## InTlBa₂Sb₂ (Cm)
PET-OMat-S+D3(BJ) (machine-learned potential) results
cell volume per atom: 37.7 Å³/atom

## RhAsSe (P213)
MS-B86bl results
cell volume per atom: 17.6 Å³/atom

## WC-type ZrSe
PBEsol results
cell volume per atom: 19.4 Å³/atom

## ordered In₀.₆Al₀.₄N (I4̄m2)
LDA results
cell volume per atom: 13.0 Å³/atom

## AuZn3 (Pm-3m)
HISS results
cell volume per atom: 15.1 Å³/atom
lab value: AuZn3 (Pm-3n): volume 15.43 Å³/atom (diffraction)

## RaPbSe2 (R-3m)
r²SCAN results
cell volume per atom: 34.6 Å³/atom

## Lu₂Ba₃O₇ (I4/mmm), (110) plane strained biaxially by +1%
r²SCAN+D3(BJ)-ATM results
cell volume per atom: 16.8 Å³/atom

## AuCuGa2O4 (P-6m2)
r²SCAN+D4 results
cell volume per atom: 11.4 Å³/atom

## WNb₂TiN₄ (P3m1)
r²SCAN+SOC results
cell volume per atom: 10.4 Å³/atom

## AlYSi₂O₇ (C2)
r²SCAN+rVV10 results
cell volume per atom: 10.8 Å³/atom

## Zn₂Pt₂Si (P3̄m1)
SevenNet-0 (machine-learned potential) results
cell volume per atom: 16.2 Å³/atom

## HgZn₃S₂Se₂ (C2)
HSE06 results
cell volume per atom: 22.9 Å³/atom

## Al₂Mg₂Sr (I4/mmm)
r²SCAN results
cell volume per atom: 25.4 Å³/atom

## rocksalt InTe, (111) plane strained biaxially by -1.2%
TM results
cell volume per atom: 28.8 Å³/atom
lab value: unstrained InTe (Fm-3m): volume 29.22 Å³/atom (diffraction)

## ZnCd₃SeTe₃ (R3m), (101̄0) plane strained biaxially by -0.75%
Stillinger-Weber (force field) results
cell volume per atom: 30.6 Å³/atom

## L21 AlFe₂Ti
PBEsol results
cell volume per atom: 11.9 Å³/atom

## AlCuNiIr (F4̄3m)
HSE06 results
cell volume per atom: 12.4 Å³/atom

## GeS₂ (P4₂/mnm)
PBEsol results
cell volume per atom: 19.5 Å³/atom
lab value: GeS2 (I-42d): volume 22.88 Å³/atom (diffraction)

## Al₄NPBi₂ (Pm)
MACE-MPA-0 (machine-learned potential) results
remark: doubtful: it relaxed to a cell whose proportions differ from the given one's by over 8%
cell volume per atom: 22.5 Å³/atom

## Au₂PtY (P4/mmm)
PET-OMAD-S (machine-learned potential) results
cell volume per atom: 18.2 Å³/atom

## NiAs-type ScTe, (112̄0) plane strained biaxially by +2%
r²SCAN results
cell volume per atom: 26.2 Å³/atom

## Sn2SSe2Te (P3m1)
SCAN+rVV10 results
cell volume per atom: 27.0 Å³/atom

## CuO (P4₂/mmc), -0.8% [100] uniaxial strain
WC results
cell volume per atom: 10.7 Å³/atom
lab value: unstrained CuO (C2/c): volume 10.13 Å³/atom (diffraction)

## PtPdCo2Ni2 (Imm2)
EAM (force field) results
cell volume per atom: 12.2 Å³/atom